crystal, space group, system, measured, method, remark, highest phonon wavenumber at q = 0 (without LO–TO splitting) [cm⁻¹]
Ta2SiGe3, "Amm2, no. 38", -, -, PET-OMat-S (machine-learned potential), without LO-TO splitting, 277
RbYTiO4, "I4mm, no. 107", -, -, MACE-MPA-0 (machine-learned potential), without LO-TO splitting, 860
HfSnO4, "Cmmm, no. 65", -, -, DFT (LDA), without LO-TO splitting, 781
Ge4SSe7, "C2, no. 5", -, -, PET-OMat-S+D3(BJ) (machine-learned potential), doubtful: it relaxed to a cell whose proportions differ from the given one's by over 8%; without LO-TO splitting, 352
Ba2AgSb, "Fm-3m, no. 225", -, -, revPBE+D3(BJ), without LO-TO splitting, 104
CdCrMnO4, "C2/c, no. 15", -, -, PET-OMat-S (machine-learned potential), without LO-TO splitting, 639
In3GaAl2N6, "Cm, no. 8", -, -, MACE-MPA-0 (machine-learned potential), without LO-TO splitting, 695
ScCu2GaO4, "P-3m1, no. 164", -, -, SevenNet-l3i5 (machine-learned potential), without LO-TO splitting, 730
Al3In, "Pm-3m, no. 221", +1.5% (111) biaxial strain, -, DFT (r2SCAN), without LO-TO splitting, 257
GaSb3N4, "P-43m, no. 215", -, -, DFT (PBE), without LO-TO splitting, 427
Cs2LiSbBr6, P4/mmm, -, -, PET-OMat-S (machine-learned potential), without LO-TO splitting, 191
K2As4S7, "C2/c, no. 15", -, -, PET-OMAD-S (machine-learned potential), without LO-TO splitting, 380
GeSi2, "Imma, no. 74", at a pressure of 3 GPa, -, DFT (PBEsol), without LO-TO splitting, 514
Nb2CN, Pmm2, -1% biaxial strain in the (100) plane, -, DFT (PBE), without LO-TO splitting, 616
antifluorite Na2S, Fm-3m, +0.8% biaxial strain in the (001) plane, -, DFT (LDA), without LO-TO splitting, 216
trigonal Te, "P3121, no. 152", -2% (0001) biaxial strain, unstrained Te (P3221): highest zone-centre phonon 141 cm⁻¹ (Raman at room temperature), PBEsol+D3(BJ), without LO-TO splitting, 127
In2GaAlSe6, "P-6m2, no. 187", -, -, DFT (LDA), without LO-TO splitting, 359
SiGe, P3m1, +3.6% biaxial strain in the (0001) plane, "Si0.5Ge0.5 (diamond-type random alloy, Fd-3m): highest zone-centre phonon 490 cm⁻¹ (film, 300 K, Raman scattering)", Tersoff (force field), without LO-TO splitting, 456
CoCuAl2, P4/mmm, -, -, DFT (PBE), without LO-TO splitting, 345
wurtzite MgO, "P63mc, no. 186", -1% (10-10) biaxial strain, "unstrained MgO (rocksalt, Fm-3m): highest zone-centre phonon 396.5 cm⁻¹ (single crystal, 295 K, infrared reflectance)", PET-OMAD-S (machine-learned potential), without LO-TO splitting, 530
stumpflite (PtSb), -, -1% (11-20) biaxial strain, -, PET-OMAD-S (machine-learned potential), without LO-TO splitting, 193
In4P2AsSb, P-4m2, -0.75% biaxial strain in the (001) plane, -, MACE-MPA-0 (machine-learned potential), without LO-TO splitting, 301
Ga2TeS, "R-3m, no. 166", -, -, PET-OMat-S (machine-learned potential), without LO-TO splitting, 141
PtS2, "P-3m1, no. 164", "+1.6% (0001) biaxial strain, out-of-plane dimension fixed", "PtS2 (P-3m1): highest zone-centre phonon 343 cm⁻¹ (film, Raman)", DFT (LDA), without LO-TO splitting, 322
Mo2S2SeTe, "P3m1, no. 156", -, -, PET-MAD-S 1.6+D3(BJ) (machine-learned potential), without LO-TO splitting, 428
Al4TeSe2S, -, nanosheet, -, DFT (LDA), without LO-TO splitting, 462
tungstenite (WS2), "P63/mmc, no. 194", uniaxial strain ε = -1.5% along [11-20], "WS2 (P63/mmc): highest zone-centre phonon 438 cm⁻¹ (at 300 K, by infrared reflectance, on a pressed pellet)", rVV10, without LO-TO splitting, 420
AgInPb2, "P-6m2, no. 187", -, -, DFT (LDA), without LO-TO splitting, 174
AsSbSeTe2, -, nanosheet, -, PET-OMat-S (machine-learned potential), without LO-TO splitting, 190
B1 RbCl, -, at a pressure of 1 GPa, "RbCl (Fm-3m): highest zone-centre phonon 118 cm⁻¹ (film, far-infrared transmission)", DFT (r2SCAN), without LO-TO splitting, 134
InAlN2, "P3m1, no. 156", +1% (11-20) biaxial strain, -, DFT (PBEsol), without LO-TO splitting, 691
CoNiTi2O6, R3, -, -, MACE-MPA-0 (machine-learned potential), without LO-TO splitting, 673